Simulation summary

With DFT (LDA), we obtain for AlSiCN in P3m1 (-2.4% biaxial strain in the (0001) plane) (remark: without LO-TO splitting) a top zone-centre optical mode of 858 cm⁻¹.
Calculations on Mn2CoGa in F-43m (+2.4% biaxial strain in the (111) plane) with PBEsol+SOC yield an average DOS within approximately ±0.2 eV of the Fermi level of 0.969 states/eV per atom, a max. atomic spin moment ms of 3.267 μB and a maximum absolute site-resolved orbital moment m_orb of 0.064 μB.
With DFT-HSE06, we obtain for TiGa2Al in I-4m2 an elastic stiffness coefficient c13 of 47.67 GPa, an elastic stiffness coefficient c33 of 229.0 GPa, an elastic stiffness coefficient c44 of 88.33 GPa, a Poisson's ratio from the Hill-averaged bulk and shear moduli of 0.192, a longitudinal acoustic velocity (polycrystalline average) of 6.382 km/s and a polycrystalline transverse sound velocity of 3.941 km/s.
Calculations on MgTi2Pd3 in P4/mmm with r²SCAN+D3(BJ) yield a formation energy from the elements of -0.60 eV per atom.
Calculations on LaZnSi in P4/nmm with revTPSS yield a mean atomic volume of 21.8 Å^3/atom.
Calculations on AgSnSb in F-43m (+0.75% uniaxial strain along [001]) with DFT-r2SCAN (remark: doubtful: differences from other cells or methods may come from unequal k-meshes, smearings or other settings; without LO-TO splitting) yield a top zone-centre optical mode of 106 cm⁻¹.
With SevenNet-0 (machine-learned potential), we obtain for CoSi in Pnma (-0.5% uniaxial strain along [010]) a mean atomic volume of 11.8 Å^3/atom.
With PET-OMAD-S+D3(BJ) (machine-learned potential), we obtain for SiC in Cmmm (at 8 GPa) a mean atomic volume of 13.0 Å^3/atom. When SiC (R3m) at ambient pressure is measured, the volume is 10.33 Å³/atom (diffraction).